[PBE0] rhombohedral rubidium metaborate (R-3c, rhombohedral): formation energy per atom = -2.3 eV/atom [experiment: formation enthalpy -971 kJ/mol (298 K)]
[HSE06+D3] lillianite Pb3Bi2S6: a-axis lattice constant = 4.036 Å, cell length b = 13.214 Å, cell parameter along the c axis = 20.436 Å [experiment: a = 4.09, b = 13.58, c = 20.51 Å (diffraction, on the paper's own axes)]